We ran r2SCAN+rVV10 on the Ac-Cu-Bi compound AcCuBi2 (space group I4/mmm) and found that its energy of formation is -0.62 eV per atom.

When the (100) facet of Lu2MnMo2O12 (lutetium manganese molybdenum oxide) (space group Pbcn) (slab: large) is calculated with the study of adsorption in HSE06+D4 (starting from r2SCAN's structures), the adsorption energy of F by HSE06+D4 is 1.71 eV.

When the (100) facet of Nb-Co-Ni-Sn compound Nb4Co3NiSn4 (space group P-43m) (no spin) is calculated with r2SCAN meta-GGA, the surface energy is 2.15 J/m².

Experimentally, SnSe2 (P-3m1) has a volume of 25.64 Å³/atom (diffraction). We ran r2SCAN+rVV10 on SnSe2 (tin selenide) (space group Fd-3m) and found that its volume is 26.6 Å³ per atom.

When Ta2CS (space group P63/mmc) is calculated with r2SCAN meta-GGA, the shear modulus is 94 GPa and the Young's modulus is 244 GPa.

We ran r2SCAN meta-GGA on NaBC7 (space group P1) and found that its energy of formation is -0.08 eV per atom.

We ran r2SCAN+rVV10 on the (100) facet of SnS2 (tin sulfide) (space group Pnma) (remark: may be polar) and found that its surface energy is 0.60 J/m².

When BaV(PO4)2 (space group C2/m) is calculated with r2SCAN+U, the density is 3.86 g/cm³ and the energy above competing phases is -33 meV/atom.

We ran r2SCAN meta-GGA on CoReN2 (cobalt rhenium nitride) (space group P-6m2) (remark: the magnetic order is undecided) and found that its largest atomic moment is 1.93 μB, its magnetisation is 0.55 T, its size of the spin polarisation at Fermi level is 86 % and its lead of parallel spins over the best other order is 0.0 meV per magnetic atom.

We ran r2SCAN+U on YBi11W4Te4O42 (space group P1) and found that its net moment is 0.00 μB per atom.

We ran r2SCAN meta-GGA on the Co-Ir compound Co5Ir (space group R-3m) and found that its largest atomic moment is 2.03 μB, its magnetisation is 0.00 T, its size of the spin polarisation at Fermi level is 0.00 % and its lead of parallel spins over the best other order is -5 meV per magnetic atom.

We ran r2SCAN meta-GGA on Be4TeO7 (space group P63mc) and found that its bulk modulus is 201 GPa.

We ran r2SCAN meta-GGA on the (01-12) facet of AlCrO3 (aluminum chromium oxide) (space group R32) and found that its ionization potential is 5.32 eV.

We ran r2SCAN meta-GGA on the (100) facet of Mg-Ni-Sn compound Mg3Ni2Sn (space group Fd-3m) and found that its adsorption energy of whole H2 in r2SCAN is -0.42 eV.

When the (121) facet of Cu3AlTe3 (copper aluminum telluride) (space group Pnma) is calculated with r2SCAN meta-GGA, the surface energy is 0.29 J/m².

When K6Li3Al3Sb2As4 (space group Ibam) is calculated with HSE06 with spin-orbit coupling, the band gap with spin-orbit coupling in HSE06 is 1.94 eV, the spin splitting at the valence edge in HSE06 is 0.000 meV, the linear coefficient of the valence edge's spin splitting in HSE06 is 0.00 eV Å, the share of Rashba's pattern in the valence edge's spins in HSE06 is 0.00 %, the spin splitting at the conduction edge in HSE06 is 0.000 meV and the linear coefficient of the conduction edge's spin splitting in HSE06 is 0.00 eV Å.

When Ta3Ag2 (space group C2/m) is calculated with r2SCAN meta-GGA, the density is 14.16 g/cm³, the cohesive energy is 5.86 eV/atom and the states at Fermi level is 0.787 per eV per atom.

When B6PoO12 (space group R-3) is calculated with r2SCAN+rVV10, the shear modulus is 33 GPa and the Young's modulus is 84 GPa.

We ran r2SCAN meta-GGA on the (210) facet of Ba2HfTaO6 (barium hafnium tantalum oxide) (space group Fm-3m) and found that its work function is 1.80 eV.

As measured, MgSiO3 (enstatite, Pbca) has a band gap of 8.8 eV (300 K, normal-incidence specular reflectance). When MgSiO3 post-perovskite is calculated with r2SCAN meta-GGA, the calculated band gap is 6.02 eV.

When the (01-1) facet of Hg2NbVO6 (mercury niobium vanadium oxide) (space group P1) is calculated with r2SCAN+rVV10, the surface energy is 0.54 J/m².

We ran r2SCAN+rVV10 on the (10-14) surface of La2SbS (space group R-3m) and found that its surface energy is 0.71 J/m².

When a H interstitial in Be3AlN3 (beryllium aluminum nitride) (space group P63/mmc) is calculated with r2SCAN meta-GGA (remark: in a cell of 42 atoms), the binding energy of one added H atom is -3.62 eV and the volume that one added H atom takes up is 3.0 Å³.

When Pb4Sb5AsO18Br2 (space group P3) is calculated with HSE06+D3, the energy of formation is -1.34 eV per atom.